Simulation summary

When GaAlSb2 [Cm] (-1.5% [010] uniaxial strain) is calculated with DFT (r2SCAN), the atomic volume is 29.0 Å3/atom.
We ran MACE-MPA-0 (machine-learned potential) on Ba2ZnN2 [I4/mmm] (biaxial ε∥ = -2%, (100) plane) and found that its atomic volume is 22.4 Å3/atom. As measured, unstrained Ba2ZnN2 (I4/mmm) has a volume of 22.51 Å³/atom (diffraction).
When Co3NiSi8 [R-3m] (biaxial ε∥ = -3%, (0001) plane) is calculated with DFT-PBEsol, the D(E) averaged from about 0.4 eV below to about 0.4 eV above EF is 0.256 states/eV per atom, the energy difference ΔE with respect to the unstrained lattice is 26.50 meV/atom and the average in-plane stress (tensile positive) is -11.38 GPa.
When Ca3Ag3AsP2 [P-6] is calculated with DFT-PBEsol, the formation energy is -0.81 eV atom⁻¹.
When Mo2SSe3 [Imm2] (+2% biaxial strain in the (010) plane) is calculated with r2SCAN+D3(BJ), the unit-cell edge length a is 3.335 Å, the cell parameter along the b axis is 25.50 Å, the length of lattice vector c is 5.776 Å, the ρ_calc is 6.233 g/cm3, the average nearest-neighbor distance ⟨dNN⟩ is 2.497 Å and the shortest bond length from S to its first coordination sphere is 2.417 Å.
We ran optB88-vdW on WMo2C3 [P-6m2] (ε = +2% along [1-100], all other strain components zero) and found that its D(E) averaged from about 0.2 eV below to about 0.2 eV above EF is 0.207 states/eV per atom.
We ran AM05 on TaNbCo4 [R-3m] (+1.5% biaxial strain in the (0001) plane) and found that its net spin moment is 0.14 μB per atom.
We ran DFT-PBE on Ge3Si3N8 [C2] (+3% shear, axes [010] and [001]) (remark: doubtful) and found that its hole conductivity effective mass (directional harmonic mean) is 1.286 m_e.
We ran MACE-MPA-0 (machine-learned potential) on titanium orthosilicate [Cc] and found that its atomic volume is 19.4 Å3/atom.
We ran DFT-PBEsol on westerveldite (iron arsenide) (biaxial ε∥ = +3%, (001) plane) and found that its net spin moment is 0.00 μB per atom.
We ran DFT-PBE on Ga5As4Sb [R3m] and found that its atomic volume is 25.0 Å3/atom.
When tetragonal beryllium sulfate (at 8 GPa) is calculated with PET-OMAD-S (machine-learned potential), the atomic volume is 9.8 Å3/atom. Experimentally, BeSO4 (I-4) at ambient pressure has a volume of 11.59 Å³/atom (diffraction).
We ran PET-OMat-S+D3(BJ) (machine-learned potential) on Sb2Te3 [R-3m] (+3% uniaxial strain along [11-20]) and found that its atomic volume is 32.0 Å3/atom. When unstrained Sb2Te3 (R-3m) is measured, the volume is 31.24 Å³/atom (diffraction).
When AgCuIn [I4mm] is calculated with MACE-MPA-0 (machine-learned potential), the K0 is 81 GPa.
We ran DFT-PBE on Fe2ScIn3S8 [R-3m] (biaxial ε∥ = +0.75%, (0001) plane) and found that its εzz (z normal to the (0001) plane) is -0.638 %.
When In3AlP4 [P-4m2] is calculated with HSE06@PBE, the calculated bandgap is 1.89 eV. Measurements on In3AlP4 (alloy, P63mc) find a band gap of 2.05 eV (nanostructure, 300 K, cathodoluminescence).
When KLaZr2O6 [P4/mmm] is calculated with hybrid DFT (HSE06), the calculated bandgap is 4.55 eV.
We ran DFT (LDA) on Ca2ZrPbO6 [P4/mmm] and found that its wavenumber of the lowest-lying optical phonon at the Brillouin zone centre (negative if imaginary) is -252.2 cm⁻¹.
We ran GFN1-xTB (tight binding) on Al4PAs2Sb [Pm] (remark: without LO-TO splitting) and found that its highest phonon wavenumber at q = 0 (without LO–TO splitting) is 414 cm⁻¹.
When PbGePBr [Pmn21] (biaxial ε∥ = -1%, (010) plane) is calculated with rev-vdW-DF2, the energy difference ΔE with respect to the unstrained lattice is 1.248 meV/atom and the average in-plane stress (tensile positive) is -0.780 GPa.
We ran DFT-PBEsol on Au2PdSn3 [P-3m1] and found that its calculated bandgap is 0.00 eV.
When a 2D sheet of HfZrSe4 (uniaxial ΔL/L0 = +2.4% along the in-plane direction orthogonal to a shortest lattice vector) is calculated with DFT-PBE, the hole conductivity effective mass (directional harmonic mean) is 0.166 m_e.
We ran DFT-PBEsol on B20 RuGe [P213] (+3% biaxial strain in the (001) plane) and found that its calculated bandgap is 0.00 eV. In experiments on unstrained RuGe (B20 cubic, P213), the band gap is 0.15 eV (ceramic, electrical resistivity).
When GeSb2S2Te2 [R3m] is calculated with rev-vdW-DF2, the hole conductivity effective mass (directional harmonic mean) is 0.467 m_e.
When Ba2ZrSnO6 [P4/mmm] is calculated with DFT-PBEsol (remark: doubtful), the static dielectric constant κ is 30.6.
When CaNi2Ge2 [I4/mmm] is calculated with MACE-MPA-0 (machine-learned potential), the atomic volume is 16.7 Å3/atom.
When SiGe [Cm] is calculated with DFT-PBEsol, the shortest bond length from Ge to its first coordination sphere is 2.405 Å and the maximum distance from Ge to its first-shell neighbors is 2.459 Å.
We ran DFT (r2SCAN) on lithium bismuthate [R-3c] (remark: doubtful: two programs disagree under PBEsol) and found that its hole conductivity effective mass (directional harmonic mean) is 2.540 m_e.
When a 2D sheet of GeBiSbS4 is calculated with WC (remark: doubtful), the E_vac − E_VBM is 5.19 eV.
When MnFe4Pt2Ni3 [Pm] (+0.5% [010] uniaxial strain) is calculated with MACE-MPA-0 (machine-learned potential), the energy difference ΔE with respect to the unstrained lattice is 0.207 meV/atom and the σ_uniaxial (tensile > 0) is 1.032 GPa.
When Hg2ZnSe3 [C2] is calculated with HSE06@PBE, the calculated bandgap is 1.21 eV.
When Pb2AlTaO6 [P4/mmm] (ε_biax = +1% in the (001) plane, all other strains zero) is calculated with DFT-PBE, the wavenumber of the lowest-lying optical phonon at the Brillouin zone centre (negative if imaginary) is -55.71 cm⁻¹, the direction-averaged optical dielectric constant is 6.603 and the zero-frequency electronic refractive index (directional average) is 2.570.